At the revPBE+D3(BJ) level, ordered In$_{0.5}$Al$_{0.5}$P (P$\bar{4}$m2, No. 115) (under uniaxial strain of +1% in the [001] direction, other dimensions fixed) shows a strain-induced change in total energy of 0.725 meV/atom and a σ (uniaxial, tension positive) of 1.113 GPa.

At the DFT-PBEsol level, Na$_{3}$As (sodium arsenide) (Fm$\bar{3}$m, No. 225) (remark: without LO-TO splitting) shows a highest phonon wavenumber at q = 0 (without LO–TO splitting) of 176 cm⁻¹.

According to DFT (LDA), ordered NiCl$_{1.5}$Br$_{0.5}$ (C2/m, No. 12) (+2% equibiaxial strain in (001)) has a net magnetization of 0.67 μ_B/atom.

At the DFT-PBE level, TiN (titanium mononitride) (Fm$\bar{3}$m, No. 225) (using the ZrN cell parameters) shows an elastic stiffness constant C$_{44}$ of 121.7 GPa, a VRH Poisson's ratio of 0.148, an isotropic aggregate V$_{P}$ of 6.606 km/s, a transverse acoustic velocity v$_{T}$ in polycrystalline form of 4.248 km/s and a θ$_{D}$ from elastic constants of 604.5 K. When unstrained TiN (B1, Fm-3m) is measured, the Debye temperature is 636 K (calorimetric, computed per mole of metal atoms, not per mole of all atoms, low-temperature specific heat). When unstrained TiN (cubic, Fm-3m) is measured, the Poisson's ratio is 0.19.

According to DFT-PBE, BN (boron nitride) (F$\bar{4}$3m, No. 216) has a VRH Poisson's ratio of 0.117, an empirically predicted hardness H$_{V}$ of 57.62 GPa, an isotropic aggregate V$_{P}$ of 15.94 km/s, a transverse acoustic velocity v$_{T}$ in polycrystalline form of 10.50 km/s and a θ$_{D}$ from elastic constants of 1888 K. Experiment gives BN (F-43m) a Poisson's ratio of 0.15 (cubic), a Knoop hardness of 5000 kgf/mm² (cubic, approximate), a longitudinal speed of sound of 16000 m/s, or 16 km/s (zinc blende, orientational average, inelastic X-ray scattering), a transverse speed of sound of 10780 m/s (zincblende, orientational average, from measured elastic moduli) and a Debye temperature of 1700 K (zincblende).

At the HSEsol level, CdP$_{4}$Pd (Pc, No. 7) shows a calculated smallest valence-to-conduction band gap at the same k-point of 1.071 eV.

According to DFT-PBEsol, AgAl (P$\bar{6}$m2, No. 187) has a formation enthalpy of -0.08 eV atom⁻¹.

According to CHGNet 0.3.0 (machine-learned potential), rutile NiF2 (P42/mnm) (+1% biaxial strain in the (001) plane) has a lowest zone-center optical phonon frequency (negative if imaginary) of 61.37 cm⁻¹.

According to r²SCAN+rVV10, HfTa2S5Se (P3m1) (remark: doubtful: it includes the strain energy of another functional's geometry) has a formation enthalpy of -1.37 eV atom⁻¹.

According to PET-OMat-S (machine-learned potential), Hf$_{2}$N$_{7}$Ti$_{5}$ (C2/m, No. 12) (C2/m ordered phase, 52% dissimilar pairs) has a lowest zone-center optical phonon frequency (negative if imaginary) of 117.9 cm⁻¹.

At the DFT-PBEsol level, C14 Mn$_{2}$Ta shows a mass per unit volume of 12.71 g cm⁻³, an average nearest-neighbor distance ⟨d$_{NN}$⟩ of 2.475 Å, a unit cell dimension a of 4.746 Å, a length of lattice vector c of 7.792 Å and a mean distance between the tantalum site and the 16 closest atoms of 2.815 Å. In experiments on it, a = 4.852, c = 7.911 Å (MgZn2 type (C14)).

At the PBE+U level, K$_{2}$Na$_{2}$O$_{7}$V$_{2}$ (P6$_{3}$/mmc, No. 194) shows a formation enthalpy of -2.23 eV atom⁻¹.

According to DFT-PBE, O$_{6}$RuSr$_{2}$Ta (P4/mmm, No. 123) has a net magnetization of 0.09 μ_B/atom.

At the DFT-PBE level, HfMoCo2Si2 (Pmn21) (on the lattice of TiMoCo2Si2) shows a mean density of states in a window of roughly ±0.4 eV centred on E$_{F}$ of 0.580 states/eV per atom.

According to DFT (LDA), wurtzite CdTe (P63mc) (-1% biaxial strain in the (0001) plane) has a volume of 33.1 Å^3/atom. In experiments on unstrained CdTe (F-43m), the volume is 34.01 Å³/atom (diffraction).

At the DFT-PBEsol level, BiCaMn$_{2}$Sb (P3m1, No. 156) (under uniaxial strain of +1.6% in the [11$\bar{2}$0] direction, other dimensions fixed) (remark: doubtful) shows a mean density of states in a window of roughly ±0.2 eV centred on E$_{F}$ of 0.300 states/eV per atom.

According to DFT-PBEsol, a sheet of NbWS2Se2 (-0.5% uniaxial strain along a shortest lattice vector) has a mean density of states in a window of roughly ±0.2 eV centred on E$_{F}$ of 0.537 states/eV per atom, a strain-induced change in total energy of 0.320 meV/atom and a uniaxial stress as force per unit width (positive for tension) of -0.568 N/m.

At the GFN1-xTB (tight binding) level, ordered In$_{0.75}$Al$_{0.25}$N (Cm, No. 8) shows a volume of 16.1 Å^3/atom.

At the DFT-PBEsol level, Al$_{4}$Nb$_{3}$Ru$_{8}$Ti (R$\bar{3}$m, No. 166) shows a unit cell dimension a of 4.314 Å, a length of lattice vector c of 42.23 Å, a mass per unit volume of 9.096 g cm⁻³, an average nearest-neighbor distance ⟨d$_{NN}$⟩ of 2.620 Å, a shortest Ru–X distance (X in the first shell) of 2.589 Å and a longest Ru bond length in the first coordination shell of 2.683 Å.

At the DFT (LDA) level, Cu$_{3}$In$_{3}$Sn$_{2}$ (P4mm, No. 99) (remark: doubtful: it includes the strain energy of another functional's geometry) shows a formation enthalpy of 0.13 eV atom⁻¹.

At the MACE-MPA-0 (machine-learned potential) level, CdNiO$_{2}$ (R$\bar{3}$m, No. 166) shows a volume of 11.4 Å^3/atom.

At the PBE+D3(BJ) level, Hf2SSe2Te (P3m1) (at 2 GPa) shows a unit cell dimension a of 3.669 Å, a length of lattice vector c of 12.02 Å, a mass per unit volume of 7.995 g cm⁻³, an average nearest-neighbor distance ⟨d$_{NN}$⟩ of 2.644 Å, a shortest Hf–X distance (X in the first shell) of 2.538 Å and a longest Hf bond length in the first coordination shell of 2.859 Å.

According to GW (G0W0 from PBE), ordered In$_{0.25}$Ga$_{0.75}$Se$_{0.5}$S$_{0.5}$ (P3m1, No. 156) ((0001) biaxial strain, ε$_{∥}$ = -2.25%, ε$_{⊥}$ = 0) has a calculated E$_{gap}$ of 2.09 eV.

According to DFT-PBEsol, δ-hafnium mononitride (remark: doubtful) has a Young's modulus (Voigt–Reuss–Hill average) of 433.8 GPa, an elastic stiffness constant C$_{11}$ of 655.1 GPa, a VRH Poisson's ratio of 0.254 and an isotropic aggregate V$_{P}$ of 6.093 km/s. As measured, it has a Young's modulus of 464 GPa (NaCl type), a C11 of 679 GPa (295 K, neutron scattering) and a Poisson's ratio of 0.25 (cubic).